Q: What does PBEsol give for cubic LiTiRhSn intermetallic [F-43m, no. 216] (remark: without LO-TO splitting)?
A: The highest phonon wavenumber at q = 0 (without LO–TO splitting) is 417 cm-1.

Q: What does r2SCAN+D3(BJ) give for monoclinic Sn3S2Se4 [Cm, no. 8] (+1.5% biaxial strain in the (001) plane, other dimensions held) (remark: without LO-TO splitting)?
A: The highest phonon wavenumber at q = 0 (without LO–TO splitting) is 302 cm-1.

Task: estimate the r2SCAN result for tetragonal magnesium tin phosphide MgSnP2 [I-42d, no. 122] (remark: without LO-TO splitting).
Answer: highest phonon wavenumber at q = 0 (without LO–TO splitting) 365 cm-1

Q: What does PBEsol give for rhombohedral hafnium zinc nitride Hf2ZnN [R-3m, no. 166] (-2.4% biaxial strain in the (0001) plane) (remark: without LO-TO splitting)?
A: The highest phonon wavenumber at q = 0 (without LO–TO splitting) is 567 cm-1.

As measured, unstrained V2O5 (Pmmn) has a highest zone-centre phonon of 992 cm⁻¹ (Raman spectroscopy).
Task: estimate the r2SCAN result for B-V2O5 [C2/c] (+1.5% biaxial strain in the (010) plane) (remark: without LO-TO splitting).
Answer: highest phonon wavenumber at q = 0 (without LO–TO splitting) 962 cm-1

Q: What does PBEsol give for orthorhombic ordered CoAlSn0.5Si0.5 [Imma, no. 74] (remark: without LO-TO splitting)?
A: The highest phonon wavenumber at q = 0 (without LO–TO splitting) is 403 cm-1.

Task: estimate the HSE06 result for FeCuP [P4/nmm] (remark: without LO-TO splitting).
Answer: highest phonon wavenumber at q = 0 (without LO–TO splitting) 443 cm-1

Task: estimate the HSE06 result for hexagonal LaYNi4In2 intermetallic [P-6m2, no. 187] (remark: without LO-TO splitting).
Answer: highest phonon wavenumber at q = 0 (without LO–TO splitting) 209 cm-1

Task: estimate the PBEsol result for trigonal ordered Hf0.5Ti0.5GeC2 [P3m1, no. 156] (on the lattice of HfTiSi2C4) (remark: without LO-TO splitting).
Answer: highest phonon wavenumber at q = 0 (without LO–TO splitting) 809 cm-1

Q: What does MACE-MPA-0 (machine-learned potential) give for HfRuCuSi2 [I-4m2] (remark: without LO-TO splitting)?
A: The highest phonon wavenumber at q = 0 (without LO–TO splitting) is 468 cm-1.

Q: What does PBEsol give for tetragonal rhodium nickel aluminum germanide Rh2Ni4AlGe5 [I4/mmm, no. 139] (remark: without LO-TO splitting)?
A: The highest phonon wavenumber at q = 0 (without LO–TO splitting) is 303 cm-1.

Q: What does PBEsol give for orthorhombic lithium bismuth selenide Li3BiSe4 [Cmmm, no. 65] (remark: without LO-TO splitting)?
A: The highest phonon wavenumber at q = 0 (without LO–TO splitting) is 308 cm-1.

Q: What does PET-MAD-S 1.6 (machine-learned potential) give for rhombohedral calcium cadmium zinc telluride CaCd2Zn2Te5 [R3m, no. 160] (+0.75% uniaxial strain along [0001]) (remark: without LO-TO splitting)?
A: The highest phonon wavenumber at q = 0 (without LO–TO splitting) is 233 cm-1.

Task: estimate the PBEsol result for CaZrO3 [Pm-3m] (on the lattice of CaGeO3) (remark: without LO-TO splitting).
Answer: highest phonon wavenumber at q = 0 (without LO–TO splitting) 1051 cm-1

Q: What does MACE-MPA-0 (machine-learned potential) give for AuGeTaO5 [C2/c] (remark: without LO-TO splitting)?
A: The highest phonon wavenumber at q = 0 (without LO–TO splitting) is 857 cm-1.

Q: What does LDA give for monoclinic Cs2TiF4Cl2 [C2/m, no. 12] (at 3 GPa) (remark: without LO-TO splitting)?
A: The highest phonon wavenumber at q = 0 (without LO–TO splitting) is 604 cm-1.

Experimentally, unstrained Mg2Si (Fm-3m) has a highest zone-centre phonon of 266.9 cm⁻¹ (300 K, infrared-active TO mode).
Task: estimate the PBEsol result for cubic magnesium silicide Mg2Si [Fm-3m, no. 225] (-2.4% uniaxial strain along [001]) (remark: without LO-TO splitting).
Answer: highest phonon wavenumber at q = 0 (without LO–TO splitting) 290 cm-1

Q: What does r2SCAN give for Sc2ZrNbGe2 [P-4m2] (remark: without LO-TO splitting)?
A: The highest phonon wavenumber at q = 0 (without LO–TO splitting) is 281 cm-1.

Task: estimate the r2SCAN result for rhombohedral lead tin oxide PbSnO3 [R-3, no. 148] (on the lattice of CdSnO3) (remark: without LO-TO splitting).
Answer: highest phonon wavenumber at q = 0 (without LO–TO splitting) 678 cm-1

Task: estimate the PBEsol result for monoclinic Al6AsPS4 [C2/m, no. 12] (remark: without LO-TO splitting).
Answer: highest phonon wavenumber at q = 0 (without LO–TO splitting) 356 cm-1

Task: estimate the r2SCAN result for tetragonal ordered Mg0.25Hg0.25Zn0.5Te [P-4m2, no. 115] (on the lattice of CdHgZn2Te4) (remark: without LO-TO splitting).
Answer: highest phonon wavenumber at q = 0 (without LO–TO splitting) 279 cm-1

In experiments on unstrained NaH2N (Fddd), the highest zone-centre phonon is 3261 cm⁻¹ (powder, 295 K, Raman spectroscopy).
Task: estimate the PET-OMat-S+D3(BJ) (machine-learned potential) result for NaH2N [P-421m] (-1.5% biaxial strain in the (001) plane) (remark: without LO-TO splitting).
Answer: highest phonon wavenumber at q = 0 (without LO–TO splitting) 3299 cm-1

Task: estimate the PET-OMAD-S (machine-learned potential) result for cubic ScRhCuAl intermetallic [F-43m, no. 216] (remark: without LO-TO splitting).
Answer: highest phonon wavenumber at q = 0 (without LO–TO splitting) 290 cm-1

Q: What does HSE06 give for trigonal SrRuTeO6 [P312, no. 149] (remark: without LO-TO splitting)?
A: The highest phonon wavenumber at q = 0 (without LO–TO splitting) is 694 cm-1.

Q: What does PBEsol give for hexagonal calcium indium germanide CaInGe [P6_3/mmc, no. 194] (remark: without LO-TO splitting)?
A: The highest phonon wavenumber at q = 0 (without LO–TO splitting) is 240 cm-1.

Task: estimate the HSEsol result for tetragonal Cu2AlBSe4 [I-4, no. 82] (-3% uniaxial strain along [001]) (remark: without LO-TO splitting).
Answer: highest phonon wavenumber at q = 0 (without LO–TO splitting) 590 cm-1

Task: estimate the r2SCAN result for monoclinic Li3PTeSe3 [Cm, no. 8] (+1.5% biaxial strain in the (100) plane) (remark: without LO-TO splitting).
Answer: highest phonon wavenumber at q = 0 (without LO–TO splitting) 419 cm-1

Task: estimate the PBEsol result for Ti6Ga2C [P-62m] (remark: without LO-TO splitting).
Answer: highest phonon wavenumber at q = 0 (without LO–TO splitting) 578 cm-1

Q: What does r2SCAN+D3(BJ) give for HfSnPt2Se8 [P2/m] (+2.4% uniaxial strain along [100], other dimensions held) (remark: without LO-TO splitting)?
A: The highest phonon wavenumber at q = 0 (without LO–TO splitting) is 235 cm-1.

Experiment gives unstrained SiO2 (P3221) a highest zone-centre phonon of 1157 cm⁻¹ (1.5 K, infrared reflectivity fit).
Task: estimate the PBEsol result for α-quartz SiO2 [P3221] (-1% biaxial strain in the (0001) plane) (remark: without LO-TO splitting).
Answer: highest phonon wavenumber at q = 0 (without LO–TO splitting) 1132 cm-1

Q: What does HSE06 give for rhombohedral lead tin oxide Pb3SnO6 [R-3, no. 148] (at 6 GPa) (remark: without LO-TO splitting)?
A: The highest phonon wavenumber at q = 0 (without LO–TO splitting) is 743 cm-1.

Task: estimate the MACE-MPA-0 (machine-learned potential) result for tetragonal TiTaWPt intermetallic [P4mm, no. 99] (remark: without LO-TO splitting).
Answer: highest phonon wavenumber at q = 0 (without LO–TO splitting) 251 cm-1